Formula; Symmetry; Case; Theory; Remark; Result; experiment
orthorhombic Ti₂Pd₂GaSb; Pmm2; -; HSE06; -; theoretical VBM–CBM gap 0.74 eV; -
rhombohedral Co₄Al₃Si; R3; -; r2SCAN; -; electronic density of states near the Fermi level (within about 0.2 eV) 0.757 states/eV per atom; -
rhombohedral Ti₅VAlC₃; R3m; -; PET-OMat-S (machine-learned potential); -; bulk modulus B 148 GPa; -
orthorhombic Cd₄S₂SeTe; Pmm2; -; HSE06; -; theoretical VBM–CBM gap 1.39 eV; -
Lu3In5; Cmmm; -; MACE-MPA-0 (machine-learned potential); -; min. optical phonon freq. at Γ (imag. as negative) 20.75 cm^-1; -
tetragonal Ca₂NiO₃F; P4/nmm; -; HSE06; -; "Hill-averaged shear modulus G_H 56.90 GPa; Young's modulus E in the Hill approximation 149.1 GPa; C11 234.1 GPa; C12 99.19 GPa; C13 76.39 GPa; C33 210.2 GPa"; -
tetragonal Ti₂CrPt₉; P4/mmm; -1% biaxial strain parallel to (110); PBEsol+DMFT; -; "maximum long-time d-shell magnetic moment in the paramagnetic phase 3.819 μB; instantaneous d-shell moment (maximum over sites) 3.992 μB"; -
NbTaGe; I4/mmm; -; PBEsol+DMFT; -; "maximum long-time d-shell magnetic moment in the paramagnetic phase 0.091 μB; instantaneous d-shell moment (maximum over sites) 1.744 μB; quasiparticle mass renormalization 1.090"; -
tetragonal MnAgGa₂Te₄; I4̄2m; -; HSE06; -; cell volume per atom 32.0 Å³ per atom; -
tetragonal Sb₂GaP₂As; I4mm; -; OFR2; -; ΔE_f 0.07 eV per atom; -
monoclinic TiPt₂Se₅Te; Cm; cell parameters taken from ZrPt₂Se₅Te; r2SCAN+rVV10; -; "mean nearest-neighbour distance 2.522 Å; average nearest-neighbor distance at the 8-coordinate Ti site 2.808 Å"; -
Cs2PdO2; Immm; -; MACE-MPA-0 (machine-learned potential); -; ΔE_f -1.00 eV per atom; -
cubic TiGa₃; Pm3̄m; -; HSE03; -; cell volume per atom 15.7 Å³ per atom; TiGa3 (I4/mmm): volume = 15.75 Å³/atom (diffraction)
trigonal InGa₂Al₃As₆; P3m1; -; PET-OMat-S (machine-learned potential); -; bulk modulus B 61 GPa; -
tetragonal Sb₂CrO₂S₃; I4/mmm; spin-restricted; rev-vdW-DF2; doubtful: it includes the strain energy of another functional's geometry; E − E(FM start) 777.2 meV per Cr atom; -
tetragonal BaZnBiSb; I4/mmm; -; r2SCAN; -; "ρ 7.043 g/cm^3; mean nearest-neighbour distance 3.090 Å; unit cell dimension a 4.572 Å; c-axis length 24.07 Å; average nearest-neighbor distance at the 12-coordinate Ba site 3.714 Å"; -